Calculated properties

With GGA-PBE, we obtain for In4AlP4As (space group Imm2) a calculated smallest direct gap of 0.565 eV.
With PBE+D3(BJ), we obtain for CuZnCl4 (space group P-4m2, no. 115) (-0.75% biaxial strain in the (001) plane) a net spin moment of 0.15 μB per atom.
Measurements on NiWO4 (P2/c) find a = 4.6, b = 5.666, c = 4.912 Å (powder X-ray diffraction, on the paper's own axes). Calculations on wolframite-type nickel tungstate (+1.5% uniaxial strain along [001]) with GGA-PBEsol yield a cell parameter a of 4.507 angstrom, a unit-cell parameter b of 5.602 angstrom, a unit-cell parameter c of 4.966 angstrom, a ρ of 8.119 g/cm3, a nearest-neighbor distance averaged over all atoms of 1.883 angstrom and a distance from tungsten to the closest atom in its first coordination shell of 1.813 angstrom.
When ZnSe (F-43m) is measured, the volume is 22.55 Å³/atom (diffraction). Calculations on cubic zinc selenide with GGA-PBEsol yield an average volume per atom of 22.4 Å³ per atom.
With PW91, we obtain for a nanosheet of NbOTe a DOS within ~0.2 eV of EF of 1.061 states/eV per atom.
With GGA-PBEsol, we obtain for CoAg3 (space group Cmmm) a heat of formation of 0.30 eV per atom.
With MACE-MPA-0 (machine-learned potential), we obtain for ScZnInO4 (space group R3m, no. 160) (remark: without LO-TO splitting) a maximum zone-center phonon frequency (no LO-TO splitting) of 648 cm^-1.
Calculations on BaAg2Se2 (space group I4/mmm, no. 139) (-1% biaxial strain in the (001) plane) with GGA-PBE yield an average volume per atom of 25.2 Å³ per atom.
With rigid-ion Morse (force field), we obtain for titanium orthosilicate (TiSiO4) (space group P21/c, no. 14) an average volume per atom of 9.4 Å³ per atom.
With GGA-PBEsol, we obtain for NbTi3O8 (space group C2/m, no. 12) (-1% biaxial strain in the (001) plane) a cell parameter a of 9.219 angstrom, a unit-cell parameter b of 5.870 angstrom, a unit-cell parameter c of 4.715 angstrom, a ρ of 4.744 g/cm3, a nearest-neighbor distance averaged over all atoms of 1.960 angstrom and a distance from titanium to the closest atom in its first coordination shell of 1.951 angstrom.
Calculations on manganese sulfide (MnS) (space group R-3m, no. 166) (+3% biaxial strain in the (10-10) plane) with GGA-PBEsol yield a net spin moment of 0.00 μB per atom.
Experimentally, unstrained LaAlO3 (perovskite) has a band gap of 5.6 eV (d-state bandgap). With GW (G₀W₀@PBEsol), we obtain for cubic lanthanum aluminate (-1.5% biaxial strain in the (110) plane) a calculated energy band gap of 4.80 eV.
Calculations on ordered Sn0.375Si0.625 (space group P-43m, no. 215) (+2.4% uniaxial strain along [111]) with GGA-PBEsol yield a lowest optical phonon frequency at Γ (imaginary shown as negative) of 63.55 cm^-1.
With GGA-PBEsol, we obtain for RuCoNiSi6 (space group P3m1, no. 156) (-1% uniaxial strain along [1-100]) a calculated energy band gap of 0.00 eV.
Calculations on Hf2ZrS6 (space group C2/m) (-4.5% biaxial strain in the (001) plane) with PBE+D3(BJ) yield a calculated smallest direct gap of 0.503 eV.
Calculations on TaV3C4 (space group Pm-3m, no. 221) with GGA-PBE (remark: without LO-TO splitting) yield a maximum zone-center phonon frequency (no LO-TO splitting) of 724 cm^-1.
As measured, W (Im-3m) has a shear modulus of 161 GPa (polycrystal, 293 K), a Young's modulus of 411 GPa (isotropic), a C11 of 501 GPa (cubic, single crystal, 293 K), a C12 of 204.95 GPa (bcc), a C44 of 151.4 GPa (cubic, single crystal, 293 K) and a Poisson's ratio of 0.28 (polycrystal, 295 K). With SevenNet-0 (machine-learned potential), we obtain for body-centered cubic tungsten a GH of 31.34 GPa, a polycrystalline Young's modulus (Hill) of 90.87 GPa, a C11 of 366.9 GPa, a C12 of 267.1 GPa, a C44 of 22.75 GPa and a Poisson's ratio (Voigt–Reuss–Hill average) of 0.450.
As measured, HfO2 (phase not stated) has a smallest direct gap of 5.9 eV. Calculations on tetragonal hafnium oxide with GW (G₀W₀@PBE) yield a calculated smallest direct gap of 6.481 eV.
With GGA-PBE, we obtain for zinc-blende GaBi (space group F-43m) (-2% biaxial strain in the (110) plane) an average volume per atom of 32.8 Å³ per atom.
With r²SCAN, we obtain for PbGeSi10 (space group Cm, no. 8) (remark: doubtful: the gap is so narrow that the bands may be crossed or inverted) a calculated smallest direct gap of 0.360 eV.
With GFN1-xTB (tight binding), we obtain for PbSi7C8 (space group P3m1, no. 156) an average volume per atom of 11.9 Å³ per atom.
Calculations on antiperovskite Fe3RhN (space group Pm-3m) with GGA-PBE yield a calculated energy band gap of 0.00 eV.
With vdW-DF, we obtain for CsCl-type CoHf (remark: not the ground state; doubtful: the cell isn't fully relaxed; without LO-TO splitting) a maximum zone-center phonon frequency (no LO-TO splitting) of 166 cm^-1.
Calculations on NiCd4 (space group I4/mmm, no. 139) with GGA-PBE yield a heat of formation of 0.11 eV per atom.